Calculated properties

When rhombohedral CuInO3 (R3m) is calculated with r²SCAN, the enthalpy of formation is -1.15 eV per atom.
We ran the study of doping limits (r2SCAN, against HSE06's band edges) on monoclinic Cu2MgGeSe2S2 (C2) and found that its EC − EF at the n-type doping limit is 0.83 eV, its p-type doping limit relative to the valence band maximum is 0.09 eV and its larger of the n-type and p-type doping limits is 0.83 eV.
We ran r2SCAN+rVV10 on a (331) slab of cubic Cd3ZnS4 (P-43m) and found that its surface energy per unit area is 0.74 J m⁻².
When rhombohedral Zr3O2 (R-3c) is calculated with r²SCAN, the enthalpy of formation is -2.29 eV per atom.
When a (112) slab of orthorhombic CaAg5In (Pnma) is calculated with r²SCAN, the vacuum work function is 3.77 eV.
We ran r²SCAN on a (110) slab of LiScSi2O6 clinopyroxene (C2/c) and found that its valence band maximum below the vacuum level is 7.23 eV.
When a (001) slab of tetragonal Cu4ZrTe4 (I-42m) is calculated with r2SCAN+rVV10, the surface energy per unit area is 0.62 J m⁻².
When beta-beryllia is calculated with HSE06, the computed band gap is 9.13 eV. When BeO (wurtzite, P63mc) is measured, the band gap is 10.6 eV.